At the PW91 level, In2GaAlO6 [P-6m2] (+1.2% biaxial strain in the (0001) plane) shows a theoretical band gap E_g of 1.8 eV.

According to r2SCAN+rVV10, rock-salt TiN [Fm-3m] has a DOS near E_F (about ±0.4 eV) of 0.400 states/eV per atom.

At the LAK level, YNiGa3 [Cmmm] (remark: doubtful) shows a DOS near E_F (about ±0.2 eV) of 0.544 states/eV per atom.

According to GGA-PBEsol, LiBa2ReO6 [Fm-3m] (on the lattice of LiSr2ReO6) has a theoretical smallest valence-to-conduction band gap at the same k-point of 2.031 eV.

At the GGA-PBE level, tetragonal Ca2ScVO6 [I4/m, tetragonal] (+2% biaxial strain in the (001) plane) shows a strain energy per atom of 7.110 meV per atom and an average in-plane stress (σ_xx + σ_yy)/2 (tensile > 0) of 4.865 GPa.

According to LDA, tetragonal TiCoGa5 [P4/mmm, tetragonal] has a DOS near E_F (about ±0.2 eV) of 0.427 states/eV per atom.

At the PBE+D3(BJ) level, orthorhombic PbCd4Se5 [Imm2, orthorhombic] (remark: doubtful: it includes the strain energy of another functional's geometry) shows an E_f of -0.5 eV per atom.

According to r²SCAN, tetragonal GeAs2S2Te2 [I-4m2, tetragonal] (remark: doubtful) has a DOS near E_F (about ±0.2 eV) of 0.280 states/eV per atom.

At the PBE+D3(BJ) level, trigonal Pb2CaI6 [P3m1, trigonal] shows a crystal density of 5.471 g cm⁻³, a mean nearest-neighbour distance of 3.199 Å, an a-axis lattice constant of 4.507 Å, a c lattice constant of 20.97 Å and a ⟨d⟩ from the Ca site to its 6 NNs of 3.134 Å.

At the LDA level, LiOsO3 [R-3c] (+3% biaxial strain in the (0001) plane, other dimensions held) shows a DOS near E_F (about ±0.2 eV) of 0.575 states/eV per atom.

According to GGA-PBEsol, rhombohedral Zr3C [R-3c, rhombohedral] (on the lattice of Zr3O) has a mean nearest-neighbour distance of 2.252 Å and a ⟨d⟩ from the C site to its 6 NNs of 2.252 Å.

According to MACE-MPA-0+D3(BJ) (machine-learned potential), tetragonal Cd2ZnSe3 [I-4m2, tetragonal] has a V/N of 27 Å3/atom.

At the revPBE+D3(BJ) level, GaAlB2N4 [P3m1] (at 2 GPa) shows a V/N of 9 Å3/atom.

According to PBE+U, trigonal NiVOF5 [P32, trigonal] has an E_f of -2.6 eV per atom.

At the MACE-MPA-0 (machine-learned potential) level, tetragonal Hf2ZrCN2 [I4/mmm, tetragonal] shows a G_VRH of 165.9 GPa, an aggregate Young's modulus Y (VRH) of 414.3 GPa, an elastic stiffness c11 of 484.4 GPa, an elastic stiffness c12 of 173.2 GPa, an elastic stiffness c13 of 153.6 GPa and an elastic stiffness c33 of 547.5 GPa.

According to LDA, Na6PBi [P-6m2] (+2.25% biaxial strain in the (0001) plane, other dimensions held) has a theoretical band gap E_g of 0.0 eV.

At the GGA-PBEsol level, hexagonal CoAg [P-6m2, hexagonal] shows a DOS near E_F (about ±0.2 eV) of 1.186 states/eV per atom, a mean Fermi velocity ⟨v_F⟩ of 2.981 10⁵ m/s, an electron spin polarization in an energy window around E_F of -74.50 % and a largest atomic spin magnetic moment of 1.808 μ_B.

According to GGA-PBEsol, orthorhombic Al2B2N3As [Pmm2, orthorhombic] has a DOS near E_F (about ±0.2 eV) of 0.165 states/eV per atom.

According to PBE0@PBE, rhombohedral YGaS3 [R3c, rhombohedral] (at 0.5 GPa) has a theoretical band gap E_g of 3.8 eV.

According to PBE+D3(BJ), Au2In3Sn [R3m] (+1.5% uniaxial strain along [1-100], other dimensions held) has a DOS near E_F (about ±0.2 eV) of 0.359 states/eV per atom.

According to GGA-PBEsol, rhombohedral BST50 (BaSrTi2O6) [R3m, rhombohedral] has a theoretical smallest valence-to-conduction band gap at the same k-point of 2.049 eV. When BaSrTi2O6 (alloy, Pm-3m) is measured, the smallest direct gap is 3.96 eV (film, optical transmittance).

At the PBE+D3(BJ) level, InNbS4 [P-6m2] (+1.6% biaxial strain in the (0001) plane) shows a DOS near E_F (about ±0.2 eV) of 1.109 states/eV per atom, a strain energy per atom of 4.401 meV per atom and an average in-plane stress (σ_xx + σ_yy)/2 (tensile > 0) of 1.606 GPa.

At the MACE-MPA-0 (machine-learned potential) level, SrSn3 [Pm-3m] (on the lattice of SrPb3) shows a G_VRH of 14.75 GPa, an aggregate Young's modulus Y (VRH) of 36.77 GPa, an elastic stiffness c11 of 38.58 GPa, an elastic stiffness c12 of 17.04 GPa, an elastic stiffness c44 of 18.20 GPa and a Voigt-Reuss-Hill Poisson ratio ν_VRH of 0.247.

At the GGA-PBEsol level, orthorhombic PTaO4 [Cmmm, orthorhombic] (+1% uniaxial strain along [010]) shows a min. optical phonon freq. at Γ (imag. as negative) of 141.4 cm⁻¹.